Simulation summary

r2SCAN meta-GGA run on R-niobium(V) oxide finished: calculated Eg^dir = 3.255 eV [experiment: Nb2O5 (orthorhombic, Pbam): band gap = 3.5 eV]
HSE06 hybrid DFT run on 2H-tungsten telluride (space group No. 194) finished: calculated Eg^dir = 1.504 eV
HSE06 hybrid DFT run on Sr2ZrTiO6 (space group No. 87) finished: calculated Eg^dir = 4.157 eV
PBE+D3(BJ) run on CdHgBeTe3 (space group No. 156), [1-100] axis strained uniaxially by +1.5% finished: calculated Eg^dir = 0.436 eV
B3LYP run on PbGeSSe (space group No. 160) finished: calculated Eg^dir = 1.000 eV
mBJ run on LiCa2ReO6 (space group Fm-3m) finished: calculated Eg^dir = 2.739 eV
PW91 run on KNaPt4Se3S3 (space group No. 8), ε_biax = +1.6% in the (001) plane finished: calculated Eg^dir = 0.945 eV
GGA-PBE run on trigonal LN, under biaxial strain of -1.5% in the (10-10) plane, other dimensions fixed finished: calculated Eg^dir = 3.555 eV [experiment: unstrained LiNbO3 (R3c): smallest direct gap = 4.12 eV (optical absorption)]
HSE06 hybrid DFT run on rock-salt cesium bromide (space group No. 225), ε_biax = -1.5% in the (001) plane finished: calculated Eg^dir = 5.457 eV [experiment: unstrained CsBr (Pm-3m): band gap = 7.3 eV]
HSE06 hybrid DFT run on Ba2TiSnO6 (space group No. 123) finished: calculated Eg^dir = 3.279 eV
r2SCAN+D3(BJ)-ATM run on Al4B4N4As3P (space group No. 187), under biaxial strain of +4.5% in the (0001) plane, other dimensions fixed finished: calculated Eg^dir = 0.625 eV
mBJ run on wurtzite boron arsenide finished: calculated Eg^dir = 2.747 eV [experiment: BAs (F-43m): smallest direct gap = 4.12 eV (298 K, ellipsometry)]